First-principles data

compound, symmetry, system, measured, method, result
ZB indium phosphide, -, at 4 GPa, InP (F-43m) at ambient pressure: hole mass 0.4 m_e (298 K), DFT (PBEsol), directional harmonic mean hole mass ⟨1/mh*⟩⁻¹ 0.146 mₑ
B2 Mo₀.₅W₀.₅, -, -, -, LAK, density of states N(E) averaged over approximately EF ± 0.4 eV 0.444 states/eV per atom
NbRuNiAl intermetallic, "P4mm, no. 99", -, -, DFT (PBEsol), lowest optical-branch frequency at the BZ center (negative for an imaginary mode) 145.0 cm-1
divanadium carbide, "P3̄m1, no. 164", -, -, revPBE, density of states N(E) averaged over approximately EF ± 0.2 eV 0.524 states/eV per atom
sphalerite zinc selenide, -, +2.4% biaxial strain in the (001) plane, "unstrained ZnSe (sphalerite, F-43m): band gap 2.58 eV (at Γ)", HSE06@PBE, computed E_gap 2.2 eV
Li₈SO₃, "Pm3̄m, no. 221", -, -, DFT (PBEsol), isotropic shear modulus μ (Hill approximation) 45.80 GPa; Young's modulus (Voigt–Reuss–Hill average) 111.8 GPa; highest zone-center phonon frequency of the computed cell 736.4 cm-1; Poisson's ratio from the Hill-averaged bulk and shear moduli 0.221; polycrystalline longitudinal sound velocity 8.146 km/s; S-wave velocity of the polycrystalline material 4.875 km/s
B2 ruthenium aluminide, "Pm3̄m, no. 221", -1.5% biaxial strain in the (111) plane, -, DFT (PBE), ρλ figure of merit for basal-plane transport 5.454 10⁻¹⁶ Ω m²; product of resistivity and electron mean free path along the c direction 5.651 10⁻¹⁶ Ω m²; E(ε) − E(0) 8.261 meV atom⁻¹; mean in-plane stress (negative in compression) -6.564 GPa
strontium gallium tin hydride (SrGaSnH), "P3m1, no. 156", -, -, DFT (PBEsol), isotropic shear modulus μ (Hill approximation) 33.87 GPa; Young's modulus (Voigt–Reuss–Hill average) 80.86 GPa; C11 117.6 GPa; C12 29.54 GPa; C13 19.93 GPa
titanium zirconium carbide (Ti₂ZrC₃), "I4/mmm, no. 139", on the lattice of Ti2VC3, -, DFT (PBEsol), density of states N(E) averaged over approximately EF ± 0.2 eV 0.127 states/eV per atom; intraband plasma frequency ωp (isotropic average) 3.293 eV; intraband plasma frequency ωp (E ∥ c) 3.366 eV; ρ0λ averaged over transport directions 27.25 10⁻¹⁶ Ω m²; ρλ figure of merit for basal-plane transport 28.41 10⁻¹⁶ Ω m²; product of resistivity and electron mean free path along the c direction 25.17 10⁻¹⁶ Ω m²
body-centered cubic sodium, -, at 4 GPa, Na (Im-3m) at ambient pressure: plasma energy 5.7 eV (by fitting optical data), LDA (VWN), density of states N(E) averaged over approximately EF ± 0.2 eV 0.387 states/eV per atom; mean carrier speed at the Fermi energy 11.44 10⁵ m/s; intraband plasma frequency ωp (isotropic average) 6.926 eV; ρ0λ averaged over transport directions 11.40 10⁻¹⁶ Ω m²
Sc2ZnCd, Fm-3m, -, -, PET-OMAD-S (machine-learned potential), ΔEf -0.3 eV per atom
L12 AlCu₃, -, -, "AlCu3 (bcc, Im-3m): Young's modulus 81.4 GPa (polycrystal, 873 K)", PET-OMAD-S (machine-learned potential), isotropic shear modulus μ (Hill approximation) 51.25 GPa; Young's modulus (Voigt–Reuss–Hill average) 136.7 GPa; highest zone-center phonon frequency of the computed cell 288.7 cm-1; ΔE_mix vs. Fm3̄m Cu and Fm3̄m Al -188.8 meV atom⁻¹; Poisson's ratio from the Hill-averaged bulk and shear moduli 0.333; polycrystalline longitudinal sound velocity 5.207 km/s